formula & symmetry & case & theory & result & expt. \\
\hline
K2YO6I & Fm-3m & - & DFT (r2SCAN) & unit-cell edge length a 8.226 Å; ρ 4.654 g cm⁻³; mean nearest-neighbour distance 2.121 Å & - \\
ZrTaSnSe6 & P3m1 & - & r²SCAN+rVV10 & unit-cell edge length a 3.704 Å; c lattice constant 18.65 Å; ρ 6.481 g cm⁻³; mean nearest-neighbour distance 2.663 Å & - \\
BaNiPF & P4/nmm & +1.6% biaxial strain in the (001) plane & DFT (r2SCAN) & unit-cell edge length a 4.131 Å; c lattice constant 8.913 Å; ρ 5.371 g cm⁻³; mean nearest-neighbour distance 2.444 Å; shortest bond length from P to its first coordination sphere 2.270 Å; first-shell P bond distance (max.) 2.270 Å & - \\
Ca3SnSe4 & P4/mmm & -2.4% biaxial strain in the (001) plane & hybrid DFT (HSE06) & unit-cell edge length a 4.117 Å; c lattice constant 12.07 Å; ρ 4.504 g cm⁻³; mean nearest-neighbour distance 2.911 Å; shortest bond length from Se to its first coordination sphere 2.911 Å; first-shell Se bond distance (max.) 3.038 Å & - \\
Pd2AuCu3 & P4/mmm & - & DFT (r2SCAN) & unit-cell edge length a 3.050 Å; c lattice constant 8.787 Å; ρ 12.20 g cm⁻³; mean nearest-neighbour distance 2.595 Å & - \\
La2ScGe2 & Immm & - & DFT (r2SCAN) & unit-cell edge length a 4.364 Å; lattice parameter b 6.180 Å; c lattice constant 9.814 Å; ρ 5.872 g cm⁻³; mean nearest-neighbour distance 2.930 Å & - \\
FrKF2 & R-3m & -3.6% biaxial strain in the (0001) plane & DFT (r2SCAN) & unit-cell edge length a 3.910 Å; c lattice constant 20.72 Å; ρ 5.450 g cm⁻³; mean nearest-neighbour distance 2.773 Å; shortest bond length from Fr to its first coordination sphere 3.001 Å; first-shell Fr bond distance (max.) 3.001 Å & - \\
LiCa2AgBr6 & R3 & - & hybrid DFT (HSE06) & unit-cell edge length a 7.184 Å; c lattice constant 19.70 Å; ρ 3.816 g cm⁻³; mean nearest-neighbour distance 2.791 Å; shortest bond length from Br to its first coordination sphere 2.712 Å; first-shell Br bond distance (max.) 3.051 Å & - \\
Ti3In & I4/mmm & -1% uniaxial strain along [001] & DFT (r2SCAN) & unit-cell edge length a 4.064 Å; c lattice constant 8.683 Å; ρ 5.984 g cm⁻³; mean nearest-neighbour distance 2.874 Å; shortest bond length from Ti to its first coordination sphere 2.874 Å; first-shell Ti bond distance (max.) 2.973 Å & - \\
Sr2SnO2SeS & Cm & +1% biaxial strain in the (100) plane & DFT (r2SCAN) & unit-cell edge length a 12.13 Å; lattice parameter b 3.930 Å; c lattice constant 7.243 Å; ρ 4.925 g cm⁻³; mean nearest-neighbour distance 2.326 Å; shortest bond length from Sn to its first coordination sphere 1.981 Å & - \\
InAl3Ga2N6 & Cm & - & DFT (r2SCAN) & unit-cell edge length a 5.550 Å; lattice parameter b 9.600 Å; c lattice constant 5.163 Å; ρ 5.062 g cm⁻³; mean nearest-neighbour distance 1.917 Å; cell angle beta (conventional cell) 90.05 degrees & - \\
In2NAs & P-4m2 & -2.4% biaxial strain in the (001) plane & DFT (r2SCAN) & unit-cell edge length a 3.830 Å; c lattice constant 5.709 Å; ρ 6.315 g cm⁻³; mean nearest-neighbour distance 2.316 Å; shortest bond length from N to its first coordination sphere 2.233 Å; first-shell N bond distance (max.) 2.233 Å & - \\
zinc-blende BeO & - & - & DFT (r2SCAN) & unit-cell edge length a 3.801 Å; ρ 3.024 g cm⁻³; mean nearest-neighbour distance 1.646 Å; minimum distance from Be to any other atom 1.646 Å & BeO (wurtzite, P63mc): density 3.03 g/cm³ \\
Al4N3P & P-43m & at 12 GPa & DFT (r2SCAN) & unit-cell edge length a 4.551 Å; ρ 3.188 g cm⁻³; mean nearest-neighbour distance 1.947 Å; shortest bond length from Al to its first coordination sphere 1.917 Å; first-shell Al bond distance (max.) 2.154 Å; relative volume change -6.276 % & - \\
SnGe4SSe4 & R3m & -1% uniaxial strain along [0001] & DFT (r2SCAN) & unit-cell edge length a 3.943 Å; c lattice constant 53.55 Å; ρ 5.231 g cm⁻³; mean nearest-neighbour distance 2.644 Å; shortest bond length from Se to its first coordination sphere 2.635 Å; first-shell Se bond distance (max.) 3.155 Å & - \\
ZnAl2SnO6 & P-3m1 & - & r²SCAN+D3(BJ) & unit-cell edge length a 3.089 Å; c lattice constant 13.41 Å; ρ 5.005 g cm⁻³; mean nearest-neighbour distance 1.880 Å; shortest bond length from Zn to its first coordination sphere 2.105 Å; first-shell Zn bond distance (max.) 2.105 Å & - \\
Cu2SnSSe2 & Cmc2_1 & - & DFT (r2SCAN) & unit-cell edge length a 11.88 Å; lattice parameter b 6.839 Å; c lattice constant 6.547 Å; ρ 5.442 g cm⁻³; mean nearest-neighbour distance 2.362 Å; average distance d_avg from Se to the 4 nearest atoms 2.452 Å & - \\
ordered W0.5Mo0.5Pt & Pmm2 & - & DFT (r2SCAN) & unit-cell edge length a 2.733 Å; lattice parameter b 4.482 Å; c lattice constant 4.960 Å; ρ 18.31 g cm⁻³; mean nearest-neighbour distance 2.733 Å; minimum distance from W to any other atom 2.733 Å & - \\
rhombohedral LaGaO3 & R-3c & at 15 GPa & DFT (r2SCAN) & unit-cell edge length a 5.418 Å; c lattice constant 13.04 Å; ρ 7.714 g cm⁻³; mean nearest-neighbour distance 2.023 Å; shortest bond length from O to its first coordination sphere 1.930 Å; first-shell O bond distance (max.) 1.930 Å & LaGaO3 (perovskite, Pnma) at ambient pressure: density 7.208 g/cm³ (from unit-cell volume); LaGaO3 (trigonal, R-3c) at ambient pressure: a = 5.543, c = 13.437 Å \\
wurtzite BeSe & P6_3mc & - & DFT (r2SCAN) & unit-cell edge length a 3.643 Å; c lattice constant 6.011 Å; ρ 4.229 g cm⁻³; mean nearest-neighbour distance 2.236 Å; average distance d_avg from Se to the 4 nearest atoms 2.239 Å & BeSe (sphalerite, F-43m): density 4.315 g/cm³ \\
La2AgSi3 & P-6m2 & - & DFT (r2SCAN) & unit-cell edge length a 4.260 Å; c lattice constant 8.702 Å; ρ 5.705 g cm⁻³; mean nearest-neighbour distance 2.727 Å & - \\
ordered In0.5Al0.5P & R3m & +1% biaxial strain in the (11-20) plane & DFT (r2SCAN) & unit-cell edge length a 4.045 Å; c lattice constant 39.92 Å; ρ 3.619 g cm⁻³; mean nearest-neighbour distance 2.438 Å; shortest bond length from Al to its first coordination sphere 2.371 Å; first-shell Al bond distance (max.) 2.452 Å & - \\
Cu2SnSTeSe & P2_1 & - & DFT (r2SCAN) & unit-cell edge length a 6.989 Å; lattice parameter b 6.703 Å; c lattice constant 7.012 Å; ρ 5.624 g cm⁻³; mean nearest-neighbour distance 2.392 Å; cell angle beta (conventional cell) 119.4 degrees & - \\
Ga4Al3PAs6 & R3m & -3% uniaxial strain along [0001] & hybrid DFT (HSE06) & unit-cell edge length a 4.021 Å; c lattice constant 66.48 Å; ρ 4.497 g cm⁻³; mean nearest-neighbour distance 2.411 Å; shortest bond length from Ga to its first coordination sphere 2.344 Å; first-shell Ga bond distance (max.) 2.450 Å & - \\
Ta3S2 & I4/mmm & - & r²SCAN+D3(BJ) & unit-cell edge length a 3.304 Å; ρ 11.84 g cm⁻³; mean nearest-neighbour distance 2.567 Å; average distance d_avg from Ta to the 8 nearest atoms 2.731 Å & - \\
V4Cr & R-3m & at 12 GPa & DFT (r2SCAN) & unit-cell edge length a 4.079 Å; c lattice constant 12.65 Å; ρ 6.988 g cm⁻³; mean nearest-neighbour distance 2.471 Å; mean bond length between the Cr site and its 8 nearest neighbours 2.481 Å & - \\
ordered TlI0.5Cl0.5 & Amm2 & - & rVV10 & unit-cell edge length a 5.041 Å; lattice parameter b 4.539 Å; c lattice constant 12.52 Å; ρ 6.623 g cm⁻³; mean nearest-neighbour distance 3.163 Å; shortest bond length from Tl to its first coordination sphere 3.016 Å & - \\
CaLaAlSi & Amm2 & - & DFT (r2SCAN) & unit-cell edge length a 4.120 Å; lattice parameter b 4.600 Å; c lattice constant 11.35 Å; ρ 3.613 g cm⁻³; mean nearest-neighbour distance 2.882 Å; average distance d_avg from Al to the 2 nearest atoms 2.571 Å & - \\
Ga7N2P2As3 & R3m & +1.5% biaxial strain in the (0001) plane & DFT (r2SCAN) & unit-cell edge length a 3.807 Å; c lattice constant 63.92 Å; ρ 4.985 g cm⁻³; mean nearest-neighbour distance 2.226 Å; shortest bond length from Ga to its first coordination sphere 1.942 Å; first-shell Ga bond distance (max.) 2.438 Å & - \\
tetragonal PbTiO3 & P4mm & - & DFT (r2SCAN) & unit-cell edge length a 3.842 Å; ρ 7.599 g cm⁻³; mean nearest-neighbour distance 1.982 Å; shortest bond length from Pb to its first coordination sphere 2.477 Å; first-shell Pb bond distance (max.) 2.810 Å & a = 3.9, c = 4.151 Å (diffraction), density 7.999 g/cm³ (tetragonal, single crystal) \\
LaPd4Ag2 & I4/mmm & - & DFT (r2SCAN) & unit-cell edge length a 6.849 Å; c lattice constant 5.443 Å; ρ 10.15 g cm⁻³; mean nearest-neighbour distance 2.756 Å & - \\
Ca2SrHf2O7 & I4/mmm & - & DFT (r2SCAN) & unit-cell edge length a 4.091 Å; c lattice constant 20.17 Å; ρ 6.265 g cm⁻³; mean nearest-neighbour distance 2.138 Å & - \\